CaFeRuGe2 (space group I-4m2, No. 119)
functional: DFT-PBEsol
net magnetic moment μ: 0.4 μ_B/atom

VRu2Zn (space group P4/mmm), -1.5% uniaxial strain along [110]
functional: PET-MAD-S 1.6 (machine-learned potential)
remark: without LO-TO splitting
highest Γ-point phonon frequency: 284 cm-1

Ta2NbCN2 (space group Pm, No. 6)
functional: DFT-PBEsol
longitudinal sound speed in the polycrystalline material: 6.677 km s⁻¹
transverse acoustic velocity v_T in polycrystalline form: 3.792 km s⁻¹
elastic-constant Debye temperature T_D: 556.4 K

SrLa2TiO6 (space group R-3, No. 148)
functional: DFT-HSE06
calculated electronic band gap: 4.8 eV

CoCuSn4 (space group P4/mmm, No. 123)
functional: MACE-MPA-0 (machine-learned potential)
heat of formation: 0.0 eV atom⁻¹

ordered GaTe0.25S0.75 (space group P3m1, No. 156)
functional: vdW-DF2
atomic volume: 27 A^3/atom

MgTaRh2 (space group Fm-3m, No. 225)
functional: WC
electronic DOS in a window of about ±0.2 eV centered on the Fermi energy: 0.773 states/eV per atom
⟨v_F⟩: 3.135 10⁵ m/s

MgIr2Sn2 (space group P-3m1, No. 164), biaxially strained by +1.5% in the (11-20) plane
functional: OFR2
atomic volume: 19 A^3/atom

AgAuSe2 (space group C2/m, No. 12)
functional: vdW-DF3-opt1
electronic DOS in a window of about ±0.2 eV centered on the Fermi energy: 0.211 states/eV per atom
⟨v_F⟩: 4.703 10⁵ m/s

WSe3 (space group Im-3, No. 204), -3% biaxial strain parallel to (001), zero out-of-plane strain
functional: DFT-HSE06
calculated electronic band gap: 0.0 eV

AlGa3SiO8 (space group Cm)
functional: DFT-r2SCAN
atomic volume: 10 A^3/atom

YAlF6 (space group Fm-3m)
functional: HISS
atomic volume: 16 A^3/atom

Sn3NO4F3 (space group R3, No. 146), under 2.5 GPa
functional: DFT-PBEsol
remark: doubtful: two programs disagree under PBEsol
atomic volume: 15 A^3/atom

ordered AgCa0.5Sr0.5Cl3 (space group R3, No. 146)
functional: DFT-PBEsol
compression modulus: 38 GPa

CaWS4 (space group I41/a, No. 88)
functional: DFT-PBEsol
hole conductivity effective mass (directional harmonic mean): 1.153 m_e
polycrystalline shear modulus in the Voigt-Reuss-Hill approximation: 13.23 GPa
E_VRH: 35.91 GPa
elastic stiffness c11: 70.19 GPa
elastic stiffness c12: 33.83 GPa
elastic stiffness c13: 32.21 GPa

Sc4PdHg (space group P4/mmm)
functional: DFT-HSE06
compression modulus: 78 GPa

Sc3Se2S2 (space group C2/m, No. 12), +3% biaxial strain parallel to (001), zero out-of-plane strain
functional: MACE-MPA-0 (machine-learned potential)
strain energy: 16.17 meV per atom
avg. in-plane stress (+ = tension): 3.705 GPa

LaPbSbO6 (space group P312), at 10 GPa
functional: PBEsol+D3(BJ)
calculated electronic band gap: 2.4 eV

Sr2HfTe4 (space group Pbam, No. 55)
functional: DFT-r2SCAN
average electron effective mass: 0.46 m_e

SrGa2Te4 (space group Cccm)
functional: DFT-r2SCAN
remark: without LO-TO splitting
highest Γ-point phonon frequency: 237 cm-1

CaY2Pt3 (space group P4/mmm, No. 123)
functional: OFR2
electronic DOS in a window of about ±0.2 eV centered on the Fermi energy: 0.472 states/eV per atom

RuCu3Al4 (space group P4/mmm)
functional: OFR2
heat of formation: -0.4 eV atom⁻¹

Ti4C (space group I41/amd, No. 141)
functional: DFT-HSE06
remark: doubtful: it includes the strain energy of another functional's geometry
heat of formation: -0.3 eV atom⁻¹

CsInH4 (space group F-43m, No. 216)
functional: DFT-r2SCAN
lowest zone-center optical phonon frequency (negative if imaginary): -77.21 cm-1
mean electronic dielectric constant ε_∞: 2.586
direction-averaged n(0): 1.608
signed birefringence (n_ε − n_ω): 0.000

MgBi2O6 (space group C2/m)
functional: DFT-HSE06
calculated minimum vertical band gap: 1.579 eV
lab value: MgBi2O6 (P42/mnm): band gap = 1.8 eV (powder, optical band gap)

RaSrPd2O6 (space group P3m1, No. 156)
functional: r2SCAN+D3(BJ)
lowest zone-center optical phonon frequency (negative if imaginary): 22.77 cm-1
mean electronic dielectric constant ε_∞: 5.268
direction-averaged n(0): 2.295
signed birefringence (n_ε − n_ω): 0.684

Na3Ag3Sb2 (space group R-3m, No. 166), under uniaxial strain of +2% in the [0001] direction
functional: vdW-DF2
strain energy: 0.744 meV per atom
uniaxial normal stress (compression negative): 0.522 GPa

In3AlSb4 (space group Pm), on the lattice of Ga3AlSb4
functional: PET-OMat-S+D3(BJ) (machine-learned potential)
lowest zone-center optical phonon frequency (negative if imaginary): -29.34 cm-1

MgRuRhSi (space group F-43m)
functional: SevenNet-0 (machine-learned potential)
polycrystalline shear modulus in the Voigt-Reuss-Hill approximation: 57.03 GPa
E_VRH: 157.0 GPa
elastic stiffness c11: 306.5 GPa
elastic stiffness c12: 164.2 GPa
elastic stiffness c44: 49.16 GPa
Voigt-Reuss-Hill Poisson ratio ν_VRH: 0.376

ordered Ba0.5Sr0.5Mg2As2 (space group C2/m, No. 12)
functional: DFT-r2SCAN
average nearest-neighbor distance around Ba (CN = 6): 3.298 angstrom
average nearest-neighbor distance around Sr (CN = 6): 3.267 angstrom

SiSSe (space group Cmmm, No. 65)
functional: rev-vdW-DF2
remark: without LO-TO splitting
highest Γ-point phonon frequency: 571 cm-1

Cd2HgZnSe3S (space group Pmm2), +2.4% biaxial strain in the (001) plane, other dimensions held
functional: M06-SX
calculated minimum vertical band gap: 1.191 eV